1. barite-type potassium perchlorate: HSE06 calculated minimum direct energy gap 7.95 eV; vs measured: band gap = 6.0 eV (approximate value)
2. Re2O7 [P212121]: BEEF-vdW formation energy per atom -1.57 eV per atom; vs measured: formation enthalpy = -1240 kJ/mol
3. MgTe2O5 [Pbcn, orthorhombic]: HSE06+D3 a 7.219 Å, b-axis lattice constant 10.582 Å, length of lattice vector c 5.877 Å; vs measured: a = 7.239, b = 10.658, c = 5.988 Å (295 K, diffraction, on the paper's own axes)
4. monoclinic chromium(II) sulfide: r2SCAN0 (remark: in its own antiferromagnetic order) magnetic moment 0.00 μB/atom
5. Li2PbGeS4 [I-42m]: r2SCAN+rVV10 formation energy per atom -0.96 eV per atom
6. orthorhombic dimolybdenum carbide: HSE06 a 4.741 Å, b-axis lattice constant 5.986 Å, length of lattice vector c 5.144 Å; vs measured: a = 4.731 Å (powder XRD, on the paper's own axes)
7. rutile magnesium fluoride: r2SCAN0 cell volume per atom 10.6 Å^3/atom; vs measured: volume = 10.88 Å³/atom (diffraction)
8. NaI [Fm-3m]: vdW-DF-cx formation energy per atom -1.30 eV per atom; vs measured: formation enthalpy = -287.8 kJ/mol (298 K)
9. HfAu3 [Pmmn]: PBE0 cell volume per atom 18.0 Å^3/atom
10. A15 Cr3Ga [Pm-3n]: revPBE+D3 formation energy per atom -0.09 eV per atom; vs measured: formation enthalpy = -47.1 kJ/mol (give or take 0.019, by high-temperature direct synthesis calorimetry)
11. SnNb2O6 [C2/c], on the r2SCAN structure: HSE06 calculated bandgap 2.50 eV; vs measured: optical gap = 2.3 eV (powder, diffuse reflectance)
12. LaCoGe3 [I4mm, tetragonal]: PBE0 formation energy per atom -0.51 eV per atom